DFT results

Within LDA, alpha-germanium selenide (Pnma) is found to have a calculated Eg (direct) of 0.582 eV. Experiment gives it a smallest direct gap of 1.15 eV (single crystal, room-temperature absorption).
the potassium thallium chloride KTlCl2 (P-3m1) was studied in HSE06@PBE, where its calculated Eg (direct) equals 4.581 eV.
Within HSEsol, the (100) ordered Mg0.2Zn0.8O surface (C2/m) (13.0 Å thick) is found to have a calculated Eg (direct) of 1.126 eV. In experiments on Mg0.2Zn0.8O (alloy, Fm-3m), the smallest direct gap is 4.73 eV (film, abstract says band gap).
the (010) monoclinic Ba2BiTaO6 surface (9.1 Å thick) was studied in PBE, where its calculated Eg (direct) equals 1.044 eV. Measurements on Ba2BiTaO6 (R-3) find a band gap of 3.2 eV (film, 40 nm, optical absorption).
The (010) facet of lead zinc sulfide PbZnS2 (Cm) (5.7 Å thick) was studied in PBEsol (remark: doubtful: the cells may differ in a second way, such as a distortion that only some of them made, so their differences needn't come from the stated change), where its calculated Eg (direct) equals 0.897 eV.
Within revPBE, ordered Cs0.5Rb0.5I (R-3m) is found to have a calculated Eg (direct) of 4.136 eV.
A two-dimensional structure of CdPSe3 (R-3) (2 monolayers) was studied in HSE06, where its calculated Eg (direct) equals 2.466 eV.
A sheet of 3R-MoS2 (R3m) (1 layer) was studied in LDA, where its calculated Eg (direct) equals 1.778 eV.
Within PBE+D3(BJ), a sheet of Sn2GeSSe5 (Cm) (3 layers) is found to have a calculated Eg (direct) of 0.336 eV.
Within HSE06@PBE, the (110) 3C-silicon carbide surface (13.9-Å-thick slab passivated with hydrogen) is found to have a calculated Eg (direct) of 2.685 eV. When bulk SiC (3C, F-43m) is measured, the smallest direct gap is 6.0 eV (298 K).
Within PBE+D3(BJ), the (11-20) surface of AlB3P2As2 (R3m) (8.5 Å film) is found to have a calculated Eg (direct) of 0.864 eV.
γ-indium monoselenide (R3m) was studied in HSE06@PBE, where its calculated Eg (direct) equals 0.849 eV. In the lab, it shows a smallest direct gap of 1.35 eV (rhombohedral).
Within HSE06@PBE, SnSiO4 (P-421m) is found to have a calculated Eg (direct) of 3.585 eV.
Within HSE06, anatase titanium dioxide is found to have a calculated Eg (direct) of 4.008 eV. When it is measured, the smallest direct gap is 3.5 eV (anatase).
A (11-20)-oriented film of ordered Ga0.5Al0.5P (~8 Å thick ({110} of the parent cubic lattice)) was studied in PBE, where its calculated Eg (direct) equals 1.696 eV.
the (110) zincblende Si0.5Ge0.5 surface (21.8-Å-thick slab passivated with hydrogen) was studied in rSCAN, where its calculated Eg (direct) equals 1.061 eV.
Within r²SCAN, the (11-20) wurtzite indium nitride surface (P6_3mc) (3.6 Å thick) is found to have a calculated Eg (direct) of 1.471 eV. In the lab, bulk InN (wurtzite, P63mc) shows a band gap of 0.7 eV (298 K, approximate).
Within HSE03, the (11-20) surface of Ga5PAs2Sb2 (R3m) (6.2 Å film) is found to have a calculated Eg (direct) of 0.744 eV.
Within PW91, the (0001) surface of beta-Si3N4 (P63/m) (5.8 Å film) is found to have a calculated Eg (direct) of 2.317 eV. As measured, bulk Si3N4 (Fd-3m) has a band gap of 5.05 eV.
Within HSE06, AgAlSSe (Cc) is found to have a calculated Eg (direct) of 2.642 eV.
The (11-20) surface of AlVC2 (P63mc) (4.9 Å film) was studied in revPBE, where its calculated Eg (direct) equals 0.512 eV.
Within WC, the (100) surface of HfTiO4 (P21) (14.8 Å film) is found to have a calculated Eg (direct) of 2.344 eV.
A (001)-oriented film of tin dioxide (SnO2) (around 8 Å in thickness) was studied in PBEsol, where its calculated Eg (direct) equals 0.551 eV.
Within r²SCAN+rVV10, a two-dimensional structure of germanium monohydride (GeH) (P-3m1) (2 monolayers) is found to have a calculated Eg (direct) of 1.462 eV.